Calculated properties

BLYP+D3 predicts that InGaAs2 (space group P3m1) has a volume per atom of 27.1 Å³/atom. LDA predicts that Ca2Mg2OF6 (space group Pmmn) (+2% biaxial strain in the (001) plane) has a computed minimum direct band gap of 4.359 eV. WC predicts that CdZnSn2O6 (space group R3) has an electron effective mass m* of 0.17 m0. r2SCAN predicts that SiGeO4 (space group P-421m) has a volume per atom of 8.5 Å³/atom. PBEsol predicts that LiBiCr4O8 (space group Imm2) has a magnetization M of 0.00 μB/atom. PBEsol gives KNaI2 (space group R-3m) (-1.5% biaxial strain in the (0001) plane) an E(ε) − E(0) of 1.295 meV/atom and a direction-averaged in-plane stress σ_ip (positive for tension) of -0.320 GPa. MACE-MPA-0+D3(BJ) (machine-learned potential) predicts that La2PbTiO6 (space group R-3) (+3.6% biaxial strain in the (0001) plane) has an E(ε) − E(0) of 35.48 meV/atom and a direction-averaged in-plane stress σ_ip (positive for tension) of 9.978 GPa. PBE predicts that CoNiF4 (space group Cmmm) (+1.2% shear strain between [001] and [010]) has a maximum local spin moment of 2.623 Bohr magnetons, an E(ε) − E(0) of -30.64 meV/atom and a shearing stress (τ) of 0.428 GPa. PET-OMat-S (machine-learned potential) predicts that LaCu3Sn2 (space group P6/mmm) has an elastic stiffness c44 of 31.59 GPa, a Poisson's ratio (Hill) of 0.344, an aggregate compressional wave velocity V_P of 3.774 km/s, a polycrystalline shear wave velocity of 1.840 km/s and a Debye temperature from elastic wave velocities of 225.9 K. PBEsol gives anduoite (RuAs2) (+0.8% biaxial strain in the (001) plane) an E(ε) − E(0) of 2.644 meV/atom and a direction-averaged in-plane stress σ_ip (positive for tension) of 3.373 GPa. PBEsol gives CSiO4 (space group P321) a formation energy per atom of -1.67 eV per atom. PBEsol gives a sheet of ZrSnS2Se2 a mean distance to the closest neighbouring atom of 2.604 Å, a height difference Δz between the highest and lowest atoms of 3.230 Å, an a-axis length of 3.681 Å, a b of 6.534 Å and an average distance from the Zr site to its 6 nearest neighbors of 2.610 Å. PBE predicts that a sheet of BiSbSTe2 (remark: doubtful) has an E_vac − E_VBM of 5.12 eV. SCAN gives Hf3CN2 (space group P2/m) a density of electronic states g(E) within roughly 0.4 eV on either side of the Fermi level of 0.242 states/eV per atom. WC gives a sheet of SnBiSbTe4 (-3% biaxial strain in its plane) an electron affinity of 3.89 eV. PBE predicts that NbWAl10 (space group P312) (+1.5% biaxial strain in the (0001) plane) has a volume per atom of 16.3 Å³/atom. PBE predicts that InGaAlP3 (space group P3m1) (+1.5% shear strain between [0001] and [11-20]) (remark: doubtful) has a ⟨ε_∞⟩ of 10.08 and a direction-averaged n(0) of 3.175. vdW-DF-cx predicts that 3C-SiC (space group F-43m) (-1% uniaxial strain along [001]) has a volume per atom of 10.5 Å³/atom. In experiments on unstrained SiC (F-43m), the volume is 10.35 Å³/atom (diffraction). PBE gives SrNi2Ge2 (space group I4/mmm) (at 9 GPa) a density of electronic states g(E) within roughly 0.2 eV on either side of the Fermi level of 0.656 states/eV per atom. CHGNet 0.3.0 (machine-learned potential) predicts that cubic perovskite CsCaBr3 (space group Pm-3m) (at 3 GPa) has a volume per atom of 34.3 Å³/atom. PBEsol gives NiNbSi2 (space group Pmmm) a volume per atom of 13.2 Å³/atom. PBE predicts that SnO2 (space group P42/nmc) (on the lattice of ZrO2) has an incompressibility of 182 GPa. Measurements on unstrained SnO2 (rutile, P42/mnm) find a bulk modulus of 203 GPa. PBE+U gives NaMgFeF6 (space group P-31c) a formation energy per atom of -3.12 eV per atom. r2SCAN gives In6P5As (space group Cm) a directionally averaged hole effective mass (harmonic mean) of 0.162 m0.